Simulation summary

crystal, space group, method, cell volume per atom [Å3/atom], experimental value
Na2Mg(CO3)2, R-3, r2SCAN+rVV10, 10, volume = 10.54 Å³/atom (diffraction)
RhGa3, P4_2/mnm, r2SCAN meta-GGA, 17, RhGa3 (Cmc21): volume = 15.56 Å³/atom (diffraction)
Cs2Li2P2Se6, P2_1/c, r2SCAN meta-GGA, 30, -
Al7VW12O48, P1, r2SCAN meta-GGA, 16, -